Simulation summary

## ZnAl2SiO6 [R3]
DD-r2SCANH results
computed smallest valence-to-conduction band gap at the same k-point: 8.613 eV

## HfRhBi [F-43m]
HLE16 results
remark: doubtful: the gap is so narrow that the bands may be inverted
CBM effective mass: 0.10 m_e

## CaPbF4 [P4/mmm]
HSE results
atomic volume: 15.6 Å^3/atom

## L21 GdPd2In, +2% (001) biaxial strain
r²SCAN results
remark: without LO-TO splitting
top zone-centre optical mode: 145 1/cm

## MgNb2Ni3 [No. 123]
GGA-PBEsol results
B_0: 157 GPa

## ordered Si0.75Ge0.25N [No. 6]
GGA-PBEsol results
m_h* (harmonic average over directions): 0.412 m_e
G_VRH: 77.09 GPa
VRH-averaged elastic modulus E: 191.7 GPa
maximum zone-centre phonon frequency ω_max of the modelled cell: 963.4 1/cm
mixing enthalpy with respect to Pnnm SiN and Pnnm GeN: 3.594 meV/atom
ν_H: 0.243

## Zr2Ga [No. 194]
vdW-DF-C09 results
atomic volume: 19.5 Å^3/atom
experimental value: Zr2Ga (I4/mcm): volume 20.39 Å³/atom (diffraction)

## Hf2CN4 [No. 164]
M11-L results
computed smallest valence-to-conduction band gap at the same k-point: 3.060 eV